Ni$_\text{Cu}$ in MgYCu$_4$ in F$\bar{4}$3m (1 out of 16) was studied in r²SCAN, where its a equals 7.152 Å, its average distance from the impurity site to the 6 nearest atoms equals 2.518 Å and its volumetric strain based on volume per atom equals -0.705 %.
Si$_\text{P}$ in monazite-type BiPO$_4$ in P2$_1$/c (x_Si = 12.5%) was studied in r²SCAN, where its a equals 6.510 Å, its cell length b equals 7.002 Å, its lattice constant c equals 8.143 Å, its average distance from the impurity site to the 4 nearest atoms equals 1.633 Å and its volumetric strain based on volume per atom equals 0.468 %.
CaLaFeSnO$_6$ in Pc was studied in r²SCAN (remark: not the ground state), where its a equals 5.548 Å, its cell length b equals 5.659 Å and its lattice constant c equals 9.643 Å.
Ni$_\text{Co}$ in delafossite PtCoO$_2$ (x_Ni = 25%) was studied in r²SCAN, where its a equals 2.829 Å, its lattice constant c equals 17.89 Å, its average distance from the impurity site to the 6 nearest atoms equals 1.952 Å and its volumetric strain based on volume per atom equals 0.994 %.
Y$_2$LuScO$_6$ in P$\bar{6}$m2 was studied in HSE06, where its a equals 3.609 Å, its lattice constant c equals 12.46 Å, its crystal density equals 5.830 g/cm^3, its average nearest-neighbour interatomic distance equals 2.137 Å and its smallest interatomic separation equals 2.040 Å.
Within r²SCAN, N$_\text{O}$ (site 2 of 3) in Ag$_6$Mo$_2$O$_7$F$_3$Cl in P3m1 (1 out of 14) is found to have an a of 7.305 Å, a lattice constant c of 5.955 Å, an average distance from the dopant site to its nearest neighbor of 1.783 Å and a volumetric strain based on volume per atom of -1.324 %.
Cr3C2 in R-3c was studied in PBEsol, where its a equals 4.831 Å, its lattice constant c equals 13.59 Å, its crystal density equals 6.528 g/cm^3, its average nearest-neighbour interatomic distance equals 1.928 Å and its smallest interatomic separation equals 1.928 Å. Experimentally, Cr3C2 (orthorhombic, Pnma) has a density of 6.66 g/cm³ (theoretical (fully dense)).
Mg3ZrIr4 in P4/mmm was studied in r²SCAN, where its a equals 4.443 Å and its lattice constant c equals 6.269 Å.
Within HSE06, Al$_\text{Sc}$ in monoclinic wolframite ScNbO$_4$ (1 out of 4) is found to have an a of 4.724 Å, a cell length b of 5.633 Å, a lattice constant c of 5.031 Å, an average distance from the impurity site to the 6 nearest atoms of 1.968 Å and a volumetric strain based on volume per atom of -3.488 %.
Within r²SCAN, K2PbZrSe4 in P2/m is found to have an a of 7.463 Å, a cell length b of 4.139 Å and a lattice constant c of 7.873 Å.
Ag substituting for In in InNbO4 in P2/c (12.5% Ag) was studied in HSE06, where its a equals 4.827 Å, its cell length b equals 5.758 Å, its lattice constant c equals 5.181 Å and its volumetric strain based on volume per atom equals -0.094 %.
Within PBEsol, ScAlGe in I4/mmm is found to have an a of 3.926 Å and a lattice constant c of 13.68 Å.
La4RuZn3 in Fmmm was studied in r²SCAN (remark: doubtful: the differences between the cells may be largely numerical noise or rounding), where its a equals 7.364 Å, its cell length b equals 7.371 Å and its lattice constant c equals 14.90 Å.
Nb substituting for Ta (site 2 of 2) in Ta3Ti2VC6 in P-1 (1 in 6) was studied in r²SCAN, where its a equals 3.101 Å, its cell length b equals 5.344 Å, its lattice constant c equals 8.173 Å, its average distance from the impurity site to the 6 nearest atoms equals 2.210 Å and its volumetric strain based on volume per atom equals 0.081 %.
Within r2SCAN+D3(BJ), Sb$_\text{Pt}$ (site 1 of 2) in SnPt$_3$Se$_8$ in C2/m (1 out of 6) is found to have an a of 23.74 Å, a cell length b of 3.753 Å, a lattice constant c of 6.512 Å, an average distance from the impurity site to the 6 nearest atoms of 2.738 Å and a volumetric strain based on volume per atom of 3.270 %.
Within HSE06+D3, Lu2CCl2 in R-3m is found to have an a of 3.604 Å, a lattice constant c of 27.64 Å, a crystal density of 6.934 g/cm^3, an average nearest-neighbour interatomic distance of 2.552 Å and an average spacing between neighboring layers of 9.214 Å. When Lu2CCl2 (R-3m) is measured, a = 3.602, c = 27.16 Å (3-layer polytype, X-ray diffraction).
In$_\text{Mg}$ in Rb$_3$MgH$_5$ in I4/mcm (1 out of 4) was studied in r²SCAN, where its a equals 7.951 Å, its lattice constant c equals 12.33 Å, its average distance from the impurity site to the 4 nearest atoms equals 1.789 Å and its volumetric strain based on volume per atom equals 1.969 %.
ScSe in P6$_3$/mmc was studied in PBEsol, where its a equals 3.725 Å, its lattice constant c equals 6.604 Å, its crystal density equals 5.187 g/cm^3, its average nearest-neighbour interatomic distance equals 2.711 Å and its smallest interatomic separation equals 2.711 Å.
Within r²SCAN, Br$_\text{Cl}$ in Cs$_2$MgMnCl$_6$ in I4/mmm (1 out of 18) is found to have an a of 7.206 Å, a lattice constant c of 10.29 Å, an average distance from the impurity site to the 2 nearest atoms of 2.679 Å and a volumetric strain based on volume per atom of 1.045 %.
Within r²SCAN, WMoGe$_4$ in Cmmm is found to have an a of 4.696 Å, a cell length b of 8.184 Å and a lattice constant c of 4.698 Å.
Within r2SCAN+D3(BJ), Bi$_\text{Te}$ in WMoS$_3$Te in R3m (1 out of 4) is found to have an a of 3.244 Å, a lattice constant c of 38.51 Å, an average distance from the impurity site to the 3 nearest atoms of 2.886 Å and a volumetric strain based on volume per atom of -0.135 %.
Within PBEsol, Sn$_\text{Ga}$ in Heusler Co$_2$MnGa in Fm$\bar{3}$m (1 out of 8) is found to have an a of 5.669 Å, an average distance from the impurity site to the 8 nearest atoms of 2.517 Å and a volumetric strain based on volume per atom of 1.886 %.
AlSCl in P2$_1$/m was studied in r2SCAN+D3(BJ), where its a equals 5.377 Å, its cell length b equals 3.642 Å and its lattice constant c equals 7.397 Å.
CaHfN2 in R-3m was studied in r²SCAN, where its a equals 3.279 Å and its lattice constant c equals 16.75 Å.